Simulation summary

fcc Au, +3% [001] uniaxial strain, lateral dimensions fixed by OFR2 → theoretical electronic band gap 0.0 eV; vs expt.: unstrained Au (Fm-3m): band gap 0 eV (a metal, no gap)
chalcopyrite MgSiP2 (I-42d), -1% uniaxial strain along [110] by SevenNet-0 (machine-learned potential) → strain energy per atom 0.460 meV atom⁻¹, uniaxial tensile stress (negative in compression) -0.690 GPa
BaGeAs2O8 (C2/m), +0.5% biaxial strain in the (001) plane by SevenNet-l3i5+D3(BJ) (machine-learned potential) (remark: without LO-TO splitting) → highest-frequency Γ mode without LO–TO splitting 880 cm⁻¹
BaPdAlGa (R3m) by HSE06 → bulk modulus K 54 GPa
LiBa₂AgBi₂ (P6̄m2) by PBEsol (remark: without LO-TO splitting) → highest-frequency Γ mode without LO–TO splitting 326 cm⁻¹
Sn2PbSiO8 (C2/m) by MGGAC → theoretical electronic band gap 1.4 eV
NaLiTiF₆ (P312) by r²SCAN+D3(BJ)-ATM → theoretical electronic band gap 5.4 eV
NaLiTe (F4̄3m) by PBEsol → theoretical lowest direct bandgap 2.431 eV
CaZr₂Pt₂ (I4/mmm) by r2SCAN → ρλ along the c-axis 14.34 10⁻¹⁶ Ω m²
Hf₂MoIn (P4/mmm) by rSCAN → ΔHf -0.3 eV per atom
Li4NiZn3 (P4/mmm), on the lattice of Mg4NiZn3 by r²SCAN+rVV10 → average DOS within approximately ±0.2 eV of the Fermi level 0.426 states/eV per atom
velikite (Cu₂HgSnS₄), biaxially strained by +1.5% in the (001) plane, cell otherwise fixed by r2SCAN → theoretical electronic band gap 0.0 eV; vs expt.: unstrained Cu2HgSnS4 (I-42m): band gap 0.83 eV (powder, UV/Vis/NIR diffuse reflectance)